DFT results

r2SCAN meta-GGA predicts that Au$_2$AgSn in P4/mmm has an a-axis length of 3.662 Å, a lattice parameter c of 5.781 Å, a ρ of 13.29 g cm⁻³ and a nearest-neighbor distance averaged over all atoms of 2.849 Å.
DFT-LDA gives chalcopyrite zinc germanium diarsenide (under 2 GPa pressure) a wavenumber of the lowest-lying optical phonon at the Brillouin zone centre (negative if imaginary) of 65.44 cm-1.
GFN1-xTB (tight binding) predicts that ordered Sn$_{0.5}$Ge$_{0.4}$Si$_{0.1}$ in Imm2 (under 6 GPa pressure) (remark: without LO-TO splitting) has a highest-frequency Γ mode without LO–TO splitting of 375 cm-1.
HSE06 hybrid DFT gives Y$_2$Cu$_6$B in Fm-3m an average DOS within approximately ±0.2 eV of the Fermi level of 0.557 states/eV per atom.
mBEEF gives TaNiAl2 in P4/mmm a ΔH$_f$ of -0.53 eV atom⁻¹.
r2SCAN meta-GGA predicts that ordered In$_{0.6}$Al$_{0.4}$As in I-4m2 has a ΔH$_f$ of -0.47 eV atom⁻¹.
BLYP predicts that ordered Mg$_{0.5}$Zn$_{0.5}$S$_{0.75}$Te$_{0.25}$ in R3m (remark: without LO-TO splitting) has a highest-frequency Γ mode without LO–TO splitting of 370 cm-1.
r2SCAN meta-GGA predicts that Be$_4$CdSSe$_4$ in Imm2 (remark: doubtful) has an electron effective mass m* of 0.38 m_e.
r2SCAN meta-GGA gives ordered Sc$_{0.5}$In$_{0.5}$N in C2/m (uniaxial strain ∥ [001]: -1.2%) a maximum distance from N to its first-shell neighbors of 2.332 Å and a mean lateral strain ε$_{lat}$ of 0.292 %.
DFT (PBEsol) gives Cd3PBrI2 in Pm (+1.5% uniaxial strain along [010]) a calculated minimum vertical band gap of 1.322 eV.
HSE06 hybrid DFT predicts that full-Heusler TaFe$_2$Al in Fm-3m (under 16 GPa pressure) has a calculated band gap of 1.74 eV.
EAM (force field) gives Zr$_2$Co$_2$Ag in Immm (-1.5% (001) biaxial strain) (remark: doubtful: it relaxed to a cell whose proportions differ from the given one's by over 8%) an E(ε) − E(0) of 3.735 meV per atom and an avg. in-plane stress (+ = tension) of -2.437 GPa.
OFR2 predicts that TaPd$_2$ in Immm (uniaxial strain ∥ [001]: -1.5%) has a mean atomic volume of 15.2 Å³ per atom. When unstrained TaPd2 (Immm) is measured, the volume is 15.36 Å³/atom (diffraction).
r2SCAN meta-GGA gives BaPtGa in P6$_3$/mmc an isotropically averaged Drude plasma energy of 4.450 eV, an intraband plasma energy for polarisation parallel to the basal plane of 4.947 eV, a c-axis Drude plasma frequency of 3.235 eV, a directionally averaged resistivity–mean free path product of 15.17 10⁻¹⁶ Ω m², a resistivity–mean free path product in the basal plane of 13.43 10⁻¹⁶ Ω m² and a c-axis resistivity–mean free path product of 20.45 10⁻¹⁶ Ω m².
HSE06 hybrid DFT gives Ba3Ti2O7 in Fmm2 a calculated minimum vertical band gap of 4.026 eV.
r2SCAN meta-GGA predicts that MnAg2AuS4 in I-42m (-0.5% biaxial strain in the (001) plane) has a mean atomic volume of 21.6 Å³ per atom.
DFT-LDA predicts that AgHf$_2$Ti in P4/mmm (remark: without LO-TO splitting) has a highest-frequency Γ mode without LO–TO splitting of 246 cm-1.
DFT (PBEsol) gives barium aluminum tantalate (Ba$_2$AlTaO$_6$) in P4/mmm a Debye temperature (elastic) of 550.5 K.
DFT (PBEsol) predicts that Mg$_3$ScGaO$_6$ in R3m has a mean atomic volume of 11.5 Å³ per atom.
SevenNet-0 (machine-learned potential) predicts that MnGaSi in I4/mmm has a Voigt–Reuss–Hill shear modulus of 48.87 GPa, a Young's modulus E in the Hill approximation of 133.4 GPa, a C$_{11}$ of 216.4 GPa, a C$_{12}$ of 123.8 GPa, a C$_{13}$ of 145.7 GPa and a C$_{33}$ of 227.0 GPa.
r2SCAN meta-GGA predicts that BaPdO$_3$ in P6$_3$mc (uniaxial strain ∥ [11-20]: +2.4%) has a mean atomic volume of 15.3 Å³ per atom.
MACE-MPA-0 (machine-learned potential) predicts that TaNiSi in F-43m (under 5 GPa pressure) (remark: without LO-TO splitting) has a highest-frequency Γ mode without LO–TO splitting of 323 cm-1.
DFT (PBEsol) predicts that Mn$_2$FeIn in P4/mmm has a wavenumber of the lowest-lying optical phonon at the Brillouin zone centre (negative if imaginary) of 127.7 cm-1.
HSE06 hybrid DFT predicts that CsRb$_2$ReO$_4$ in I-4 (remark: without LO-TO splitting) has a highest-frequency Γ mode without LO–TO splitting of 875 cm-1.